According to PET-OMat-S (machine-learned potential), hcp Pd has a volume of 15.4 Å³ per atom. Experimentally, Pd (Fm-3m) has a volume of 14.71 Å³/atom (diffraction).
According to rev-vdW-DF2, TiF2Cl2 [Cmmm] (+1% biaxial strain in the (010) plane) has a volume of 23.1 Å³ per atom.
At the DFT (LDA) level, SrPbCl<sub>4</sub> [R-3m] shows a volume of 26.7 Å³ per atom.
According to rSCAN, Ti<sub>3</sub>Ta<sub>2</sub>Nb<sub>2</sub>N<sub>7</sub> [R3m] (at a pressure of 3 GPa) has a volume of 10.1 Å³ per atom.
At the DFT (PBE) level, CaMn<sub>2</sub>Pb<sub>2</sub> [I4/mmm] (↑↓↑↓ spin stacking of (001) planes) shows a volume of 25.3 Å³ per atom.
At the DFT (PBEsol) level, CuPt-ordered InGaP<sub>2</sub> (at a pressure of 4.5 GPa) shows a volume of 21.5 Å³ per atom.
According to DFT (PBE), Pb<sub>2</sub>SnTiO<sub>6</sub> [P4/mmm] has a volume of 13.2 Å³ per atom.
According to DFT (r2SCAN), CrNbN<sub>2</sub> [R-3m] (at a pressure of 20 GPa) (remark: doubtful: it relaxed to a cell whose proportions differ from the given one's by over 8%) has a volume of 9.3 Å³ per atom.
At the DFT (PBEsol) level, Co<sub>2</sub>Pd [I4/mcm] shows a volume of 13.2 Å³ per atom.
At the DFT (PBEsol) level, Ag<sub>3</sub>As [Pmm2] shows a volume of 17.1 Å³ per atom.
At the DFT (PBEsol) level, MoNbN2 [P-6m2] shows a volume of 10.1 Å³ per atom.
According to DFT (PBEsol), Ag<sub>3</sub>Se<sub>2</sub> [P-42<sub>1</sub>m] has a volume of 22.1 Å³ per atom.
At the PBEsol+U level, wurtzite CuCl shows a volume of 18.6 Å³ per atom. Experimentally, CuCl (P63mc) has a volume of 21.25 Å³/atom (diffraction).
At the DFT (r2SCAN) level, MgGeN2 [P3m1] shows a volume of 11.9 Å³ per atom.
At the MACE-MPA-0+D3(BJ) (machine-learned potential) level, SrAl<sub>2</sub>HfO<sub>6</sub> [Imm2] shows a volume of 10.4 Å³ per atom.
According to DFT (r2SCAN), InGaN<sub>2</sub> [P-4m2] has a volume of 13.4 Å³ per atom.
According to rev-vdW-DF2, FePS<sub>3</sub> [C2/m] (-1.2% (001) biaxial strain) (remark: not the ground state) has a volume of 18.5 Å³ per atom. In experiments on unstrained FePS3 (C2/m), the volume is 19.57 Å³/atom (diffraction).
According to PET-MAD-S 1.6 (machine-learned potential), ZnSiCl<sub>6</sub> [P3] has a volume of 22.1 Å³ per atom.
According to DFT (PBEsol), CrNiSb [P-62m] (+1% (0001) biaxial strain) has a volume of 15.6 Å³ per atom.
According to DFT (PBEsol), In<sub>3</sub>Ga<sub>4</sub>P<sub>7</sub> [R3m] has a volume of 22.3 Å³ per atom.
According to Stillinger-Weber (force field), Cd<sub>4</sub>Hg<sub>2</sub>SSe<sub>5</sub> [P3m1] (-0.5% uniaxial deformation along [0001]) has a volume of 27.2 Å³ per atom.
At the r2SCAN+D4 level, TeBr<sub>2</sub> [P4<sub>2</sub>/mnm] shows a volume of 42.7 Å³ per atom.
According to DFT (PBE), Al<sub>4</sub>SbP<sub>3</sub> [P-43m] has a volume of 23.3 Å³ per atom.
At the DFT (PBEsol) level, A15 Nb3Al [Pm-3n] (-1% biaxial strain in the (110) plane) shows a volume of 16.9 Å³ per atom.
At the DFT (LDA) level, CdZn<sub>2</sub>O<sub>3</sub> [P3m1] shows a volume of 12.7 Å³ per atom.
At the DFT (LDA) level, WPCl [P-6m2] shows a volume of 16.4 Å³ per atom.
At the DFT (PBEsol) level, layered perovskite Sr<sub>2</sub>MoO<sub>4</sub> [I4/mmm] (at a pressure of 3 GPa) shows a volume of 13.5 Å³ per atom.
According to PET-OMAD-S (machine-learned potential), La2PbS4 [I-42d] (-1.6% biaxial strain in the (110) plane) has a volume of 23.2 Å³ per atom.
According to SevenNet-0 (machine-learned potential), Ba<sub>3</sub>Ti<sub>2</sub>SnO<sub>9</sub> [Pmm2] (-0.8% uniaxial deformation along [100]) has a volume of 13.9 Å³ per atom.
At the GFN1-xTB (tight binding) level, In<sub>2</sub>AsP [P3m1] shows a volume of 27.2 Å³ per atom.
According to PET-OMAD-S (machine-learned potential), ScInAl<sub>2</sub>As<sub>4</sub> [P3m1] (-1.5% (0001) biaxial strain) has a volume of 24.9 Å³ per atom.
According to PET-MAD-S 1.6 (machine-learned potential), hcp Ir [P63/mmc] (-1% biaxial strain in the (0001) plane) has a volume of 14.2 Å³ per atom. When unstrained Ir (Fm-3m) is measured, the volume is 14.15 Å³/atom (diffraction).